PPd$_{8}$Zn$_{2}$ (space group P4/mmm), neutral vacancy on the P sublattice, 44-atom host supercell, chemical potentials taken from the elemental phases by MACE-MPA-0 (machine-learned potential) -> defect formation energy 3.08 eV
Al$_{4}$AsGaSb$_{4}$ (space group R3m), P replacing Sb (site 3 of 4), 1 in every 28 substituted by LDA (remark: doubtful: it includes the strain energy of another functional's geometry) -> substitution energy -0.68 eV
GaRu$_{3}$Ti$_{2}$ (space group P4/mmm), (110) surface plane, 8.6 Å thick by r2SCAN -> mean distance to the nearest neighbour 2.559 Å, distance between the film's outermost nuclei 6.787 Å, shortest distance between two atoms 2.522 Å
Ir (iridium) (space group R$\bar{3}$m), (11$\bar{2}$0) surface plane, 10.8 Å thick by SG4 -> work function 4.87 eV; vs experiment: Ir (Fm-3m): work function = 5.67 eV (one particular crystal face)
Pb$_{7}$SSe$_{2}$Te$_{4}$ (space group P1), neutral S-on-Pb antisite defect (site 1 of 7), 28-atom simulation cell by LDA -> theoretical gap between filled and empty levels 0.190 eV
F$_{8}$MgSb$_{2}$ (space group C2/m) by SCAN -> theoretical smallest direct gap 5.362 eV
CoIn$_{6}$ (space group P4/mmm), Zn replacing In (site 1 of 3), 1 in every 24 substituted by LDA (remark: doubtful: it includes the strain energy of another functional's geometry) -> substitution energy 0.26 eV
Al$_{4}$STe$_{3}$ (space group Pm$\bar{3}$m) by r2SCAN (remark: doubtful: the cell and its end members may not have kept one structure) -> energy of mixing from AlTe and AlS in the Fm-3m structure 63.40 meV/atom
CuNiSn$_{6}$ (space group R$\bar{3}$), (10$\bar{1}$0) surface plane, 8.9 Å thick by PBEsol (remark: doubtful: the cells may differ in a second way, such as a distortion that only some of them made, so their differences needn't come from the stated change) -> work function 4.15 eV
Pb$_{4}$SSe$_{2}$Te (space group R3m), (11$\bar{2}$0) surface plane, 6.5 Å thick by HSE03 -> theoretical smallest direct gap 1.193 eV
Ge$_{2}$La$_{5}$Te (space group Fmmm), neutral vacancy on the Ge sublattice (site 1 of 2), 32-atom host supercell, chemical potentials taken from the elemental phases by MACE-MPA-0 (machine-learned potential) -> defect formation energy 2.36 eV
Si$_{7}$Sn$_{3}$ (space group Imm2), neutral vacancy on the Si sublattice (site 1 of 7), in the tin-rich limit, using a cell of 30 atoms by rev-vdW-DF2 (remark: doubtful: it includes the strain energy of another functional's geometry) -> defect formation energy 2.99 eV
In$_{4}$Rb (space group I4/mmm), neutral vacancy on the In sublattice (4-fold site), in the indium-rich limit, using a cell of 25 atoms by HSE06 (remark: doubtful: it includes the strain energy of another functional's geometry) -> defect formation energy 1.01 eV
Li$_{2}$MgN$_{2}$Zn (space group R3m), (11$\bar{2}$0) surface plane, 6.9 Å thick by r2SCAN -> surface energy 1.22 J/m2
Ag$_{6}$Au$_{5}$Ga (space group C2/m) by r2SCAN -> lattice constant a 9.703 Å, lattice constant b 8.758 Å, lattice constant c 4.952 Å
Ag$_{3}$CoNi$_{3}$Ru (space group P1) by PBEsol -> lattice constant a 2.625 Å, lattice constant b 4.840 Å, lattice constant c 8.918 Å, density 10.40 g/cm³, mean distance to the nearest neighbour 2.484 Å, mean distance from Co to its 12 nearest neighbours 2.545 Å
WCr2, (10-10) film, about 8 Å thick by SOGGA -> work function 4.54 eV
CaIr$_{4}$Si$_{4}$Zr (space group P4/mmm), Bi replacing Si (site 2 of 2), 1 in every 16 substituted by LDA -> density of states within about 0.4 eV of the Fermi level 0.323 states/eV per atom
melilite-type CoGe$_{2}$O$_{7}$Sr$_{2}$ by HSE06 -> theoretical gap between filled and empty levels 3.204 eV, largest spin moment on one atom 2.671 μB; vs experiment: ordered moment = 2.81 μB (for Co, 2.5 K, neutron powder diffraction)
C$_{6}$Mn$_{23}$ (space group Fm$\bar{3}$m), Fe replacing Mn (3-fold site), 1 in every 23 substituted by MACE-MPA-0 (machine-learned potential) -> substitution energy 0.42 eV
α-Sr2VO4 (space group I4/mmm), (100) surface, 3.8 Å film by HSE12s -> ionization energy 3.85 eV
IrTa$_{3}$Zr$_{2}$ (space group P6$_{3}$/mmc), (10$\bar{1}$0) surface plane, 14.3 Å thick by HSE06 -> density of states within about 0.2 eV of the Fermi level 0.750 states/eV per atom
Ti2Te (space group I4/mmm), neutral H interstitial, 27-atom cell, Ti-rich by r2SCAN -> defect formation energy -0.27 eV
MgS$_{4}$Y$_{2}$ (space group Cmc2$_{1}$), neutral S self-interstitial, 42-atom host supercell, chemical potentials taken from the elemental phases by r2SCAN+D3(BJ)-ATM -> defect formation energy 1.45 eV
Ge$_{2}$YZn$_{2}$ (space group Cmcm), (001) surface plane, 7.9 Å thick by HISS -> theoretical band gap 0.00 eV
Sn3Pt2S10 (space group C2/m), As substituting for S (site 1 of 5), 1 in 30 by r2SCAN+D3(BJ) -> net spin moment of the cell 1 μB, largest spin moment on one atom 0.328 μB
Mo$_{4}$Pt$_{4}$Ru$_{4}$TaW$_{3}$ (space group Immm) by PBEsol -> density of states within about 0.4 eV of the Fermi level 0.632 states/eV per atom, shear modulus (Hill average) 169.2 GPa, Young's modulus (Hill average) 429.9 GPa, highest zone-centre vibration of the computed cell 236.1 cm⁻¹, energy of mixing from WMoRuPt and TaMoRuPt in the Pmmm structure -3.543 meV/atom, Poisson's ratio (Hill average) 0.270
N$_{4}$NbTiZr$_{2}$ (space group P$\bar{6}$m2) by optB88-vdW -> density of states within about 0.4 eV of the Fermi level 0.387 states/eV per atom
InPd (space group Pm$\bar{3}$m), Bi replacing Pd, 1 in every 16 substituted by r2SCAN -> lattice constant a 3.310 Å, mean distance from the doped site to its 8 nearest neighbours 3.044 Å, change in volume per atom 3.927 %
Al$_{9}$Ti$_{2}$W (space group Fmmm) by PBEsol -> density of states within about 0.4 eV of the Fermi level 0.300 states/eV per atom, energy of mixing from TiAl3 and WAl3 in the I4/mmm structure -36.15 meV/atom
In$_{2}$MnS$_{6}$Ti$_{2}$ (space group C2/m) by SevenNet-l3i5 (machine-learned potential) -> highest zone-centre vibration of the computed cell 294.6 cm⁻¹
GaTi$_{3}$Zn$_{2}$ (space group P4/mmm), (110) surface plane, 4.0 Å thick by HSE06 (remark: doubtful: the k-mesh, or the interpolation on it, may be too coarse) -> density of states within about 0.2 eV of the Fermi level 0.827 states/eV per atom